wurtzite gallium nitride, +1.2% biaxial strain parallel to (11-20)
functional: PBE0@PBE
calculated smallest direct gap: 3.344 eV
experiment: unstrained GaN (P63mc): band gap 3.44 eV (direct)

ordered Cs0.5K0.5F (space group P4/mmm, tetragonal), lattice fixed to that of CsRbF2
functional: DFT (PBEsol)
calculated smallest direct gap: 5.050 eV

ordered Sn0.25Si0.75C (space group P3m1, trigonal), +1.5% biaxial strain parallel to (0001)
functional: GFN1-xTB (tight binding)
calculated smallest direct gap: 2.616 eV

Sn5Si7 (space group P3m1, trigonal), +0.8% biaxial strain parallel to (10-10)
functional: HSE06 hybrid DFT
calculated smallest direct gap: 0.301 eV

hexagonal lithium iodide
functional: GW (G0W0 from PBEsol)
calculated smallest direct gap: 6.477 eV
experiment: LiI (P63mc): optical gap 6.12 eV (film, exciton spectrum)

ordered Hf0.5Zr0.5O2 (space group I-4m2, tetragonal)
functional: HSE06 hybrid DFT
calculated smallest direct gap: 5.989 eV

HfZr2SnO8 (space group I-4, tetragonal)
functional: HSE06@PBE
calculated smallest direct gap: 5.646 eV

ordered Ge0.4Si0.6 (space group R-3m, rhombohedral)
functional: HSEsol
calculated smallest direct gap: 1.672 eV